Al₂CuAg (No. 44) (at the lattice parameters of NiCuAl₂) was studied in PBEsol, where its D(E) averaged from about 0.2 eV below to about 0.2 eV above E_F equals 0.221 states/eV per atom and its mean magnitude of the group velocity on the Fermi surface equals 8.382 10⁵ m/s. AgW (No. 65) was studied in PBEsol, where its D(E) averaged from about 0.2 eV below to about 0.2 eV above E_F equals 0.689 states/eV per atom and its mean magnitude of the group velocity on the Fermi surface equals 5.634 10⁵ m/s. Within LDA (VWN), a sheet of ReMoS4 is found to have a D(E) averaged from about 0.2 eV below to about 0.2 eV above E_F of 0.494 states/eV per atom. Within SCAN, dyscrasite (Ag₃Sb) (No. 25) is found to have a D(E) averaged from about 0.2 eV below to about 0.2 eV above E_F of 0.279 states/eV per atom and a mean magnitude of the group velocity on the Fermi surface of 9.661 10⁵ m/s. VMoSr₂O₆ (No. 123) was studied in PBE, where its D(E) averaged from about 0.2 eV below to about 0.2 eV above E_F equals 0.347 states/eV per atom. CoNiCuAl (F-43m) was studied in PBE (remark: not the ground state), where its D(E) averaged from about 0.2 eV below to about 0.2 eV above E_F equals 1.201 states/eV per atom, its mean magnitude of the group velocity on the Fermi surface equals 2.318 10⁵ m/s, its spin polarization P close to the Fermi level equals -56.26 % and its largest local spin magnetic moment μ_spin equals 0.770 μ_B. NiPt (R-3m) (+3% shear strain between [0001] and [11-20]) was studied in PBEsol, where its D(E) averaged from about 0.2 eV below to about 0.2 eV above E_F equals 1.434 states/eV per atom, its mean magnitude of the group velocity on the Fermi surface equals 3.387 10⁵ m/s, its spin polarization P close to the Fermi level equals -65.85 %, its largest local spin magnetic moment μ_spin equals 0.757 μ_B, its strain energy E_s equals 3.655 meV atom⁻¹ and its shear stress equals 2.945 GPa. Measurements on unstrained Ni0.5Pt0.5 (alloy, Fm-3m) find an ordered moment of 0.28 μB (for Ni, magnetic diffuse neutron scattering). Within PBE, BaCrSb2 (I4/mmm) is found to have a D(E) averaged from about 0.2 eV below to about 0.2 eV above E_F of 0.717 states/eV per atom and a largest local spin magnetic moment μ_spin of 3.849 μ_B.